Simulation summary

Cu₁₂OsO₄(PO₄)₃ [Cm] by r2SCANh => heat of formation -1.1 eV atom⁻¹
Ca₁₆Cr₁₅AsO₄₈ [P-1] by r2SCAN+U (remark: the magnetic order is undecided) => maximum local moment m_max 2.13 μ_B, μ_0M 0.01 T
CdIn₂GeN₄ [I-42m] by HSE06 hybrid DFT => calculated minimum direct band gap 1.19 eV
CaHgO2 [R-3m] by HSE06 hybrid DFT => calculated minimum direct band gap 2.58 eV
SrBi₂O₆ (10-11) surface [P-31m] by r2SCAN meta-GGA => surface energy 0.8 J m⁻²
HfIr2 [I41/amd] by DFT (PBEsol) => modulus of elasticity in shear 129 GPa, Young's modulus 334 GPa
ZrP₂S₇ [Fddd] by HSE06 hybrid DFT => calculated minimum direct band gap 2.54 eV
AgMnBr₄ [P2₁/c] by r2SCAN+rVV10 => modulus of elasticity in shear 9 GPa, Young's modulus 24 GPa
CdI2-type HfSe₂ by evGW0 from r2SCAN => evGW0 direct band gap 2.63 eV; vs measured: smallest direct gap 2.02 eV (1T, reflectivity)
Mg₄V₂O₉ [P-3c1] by r2SCAN meta-GGA => ε_elec from r2SCAN 4.56
SrNi₄Sn₂ (1 0 1) surface [I4/mcm], NM calculation by DFT (PBEsol) => work function Φ 3.7 eV
YAlN2 [Pmc21] by derived from a search for surface states (r2SCAN) (remark: may differ on a face or cut of like energy) => bulk bandgap retention at the surface with a semilocal functional 76 %